With DFT (r2SCAN), we obtain for Ba₃Y₄O₉ (R32, #155) a shear modulus of 50 GPa and a Young's modulus of 131 GPa.
Calculations on La₃PI₃ (I4₁32, #214) with DFT (r2SCAN) yield a density of 5.56 g/cm³, an energy above competing phases of -3 meV/atom, a cohesive energy of 4.42 eV/atom and a states at Fermi level of 0.61 per eV per atom.
With r2SCAN+rVV10, we obtain for Ce₃SbAs₂ (Immm, #71) (remark: the magnetic order is undecided) a net magnetic moment of 0.00 μB per atom.
With r2SCAN+rVV10, we obtain for lead bromide (P3̄m1, #164) a calculated band gap of 2.77 eV. When PbBr2 (Pnma) is measured, the band gap is 4.1 eV (8 K, two-photon excitation spectroscopy).
With r2SCAN+rVV10, we obtain for Mn5Ge3 (P63/mcm) a net magnetic moment of 1.89 μB per atom. In experiments on Mn5Ge3 (P63/mcm), the saturation moment per atom is 1.56 μB (D8_8, 0 K).
With DFT (r2SCAN), we obtain for Ca₅B₃N₆ (Im3̄m, #229) a volume of 14.1 Å³ per atom.
Calculations on the (010) surface of SmFe6Ga6 (Immm) with DFT (r2SCAN) yield a surface energy of 1.55 J/m².
With DFT (r2SCAN), we obtain for the (0 1 2) surface plane of Mn₃CoB₄ (Pm, #6) a surface energy of 2.12 J/m².
Calculations on Cd2Si2Sb3P (C2) with DFT (r2SCAN) yield a density of 5.06 g/cm³, an energy above competing phases of 71 meV/atom and a cohesive energy of 2.85 eV/atom.
Calculations on Sc₂Co₃Ge₅ (Cmc2₁, #36) with DFT (PBEsol) yield a formation energy of -0.59 eV per atom.
With a fit to the RPA's screening (on r2SCAN's bands), we obtain for MgZn₂S₃ (Cmc2₁, #36) an inverse range of the screening of 1.25 Å⁻¹.
Calculations on CaPbTe₂ (R3̄m, #166) with hybrid DFT (HSE06) yield a calculated least direct gap of 2.04 eV and a calculated band gap with spin-orbit coupling of 1.16 eV.
With DFT (r2SCAN), we obtain for the (1 0 1) surface plane of gamma titanium aluminide a surface energy of 1.80 J/m².
With DFT (r2SCAN), we obtain for Ti2CoNi5 (Cmcm) a largest atomic moment of 1.02 μB, a magnetisation of 0.10 T, a size of the spin polarisation at Fermi level of 82 % and a lead of parallel spins over the best other order of 28 meV per magnetic atom.
Calculations on PtTl (P6₃/mmc, #194) with DFT (r2SCAN) yield a density of 15.24 g/cm³, an energy above competing phases of -43 meV/atom, a cohesive energy of 4.07 eV/atom and a states at Fermi level of 0.30 per eV per atom.
Calculations on NiPt₃Ga (Cmcm, #63) with DFT (r2SCAN) yield a calculated band gap of 0.00 eV.